First-principles data

monoclinic AlNbO4 [C2/m]
functional: HSE06+BSE
binding energy of the lowest direct exciton: 1.078 eV
energy of the lowest bright exciton: 4.436 eV
refractive index at 589 nm with excitons: 2.084

anatase TiO2 [I41/amd], +0.5% uniaxial strain along [110]
functional: HSE06+BSE
binding energy of the lowest direct exciton: 0.358 eV
energy of the lowest bright exciton: 3.598 eV
refractive index at 589 nm with excitons: 2.579
expt.: TiO2 (I41/amd): exciton binding = 0.18 eV (for the direct exciton, relative to the direct gap, at 20 K, by photoemission and ellipsometry, on an n-doped single crystal); unstrained TiO2 (anatase, I41/amd): refractive index = 2.554 (at 589 nm)

NaBrF2 [P63/mmc], at 8 GPa
functional: G0W0+BSE
binding energy of the lowest direct exciton: 1.911 eV
refractive index at 589 nm with excitons: 1.597

SrAl2B2O7 [R32]
functional: HSE06+BSE
binding energy of the lowest direct exciton: 1.197 eV
energy of the lowest bright exciton: 5.232 eV
refractive index at 589 nm with excitons: 1.632

YSi2TaO8 [I-4m2]
functional: HSE06+BSE
binding energy of the lowest direct exciton: 0.833 eV
energy of the lowest bright exciton: 4.417 eV
refractive index at 589 nm with excitons: 2.059

SrZrSi2O7 [C2], -1% biaxial strain in the (001) plane
functional: HSE06+BSE
binding energy of the lowest direct exciton: 1.500 eV
energy of the lowest bright exciton: 5.384 eV
refractive index at 589 nm with excitons: 1.892

tetragonal KN3, -3% uniaxial strain along [100]
functional: G0W0+BSE
binding energy of the lowest direct exciton: 2.960 eV
refractive index at 589 nm with excitons: 1.607

SrSO4 [I41/amd]
functional: HSE06+BSE
binding energy of the lowest direct exciton: 1.200 eV
refractive index at 589 nm with excitons: 1.697
expt.: SrSO4 (celestite, Pnma): refractive index = 1.62 (at 589 nm, single value)

HgB2C8N8 [P-3m1], +1.5% biaxial strain in the (0001) plane
functional: HSE06+BSE
binding energy of the lowest direct exciton: 2.113 eV
energy of the lowest bright exciton: 5.501 eV
refractive index at 589 nm with excitons: 1.630

ordered KCl0.5Br0.5 [R-3m]
functional: HSE06+BSE
binding energy of the lowest direct exciton: 0.993 eV
energy of the lowest bright exciton: 4.715 eV
refractive index at 589 nm with excitons: 1.746

RbCa2Cl5 [Immm], +1.2% shear strain between [010] and [100]
functional: HSE06+BSE
binding energy of the lowest direct exciton: 0.777 eV
energy of the lowest bright exciton: 5.372 eV
refractive index at 589 nm with excitons: 1.808

KNa2PO3S [Cm], -1.5% biaxial strain in the (001) plane, other dimensions held
functional: HSE06+BSE
binding energy of the lowest direct exciton: 1.172 eV
energy of the lowest bright exciton: 5.010 eV
refractive index at 589 nm with excitons: 1.811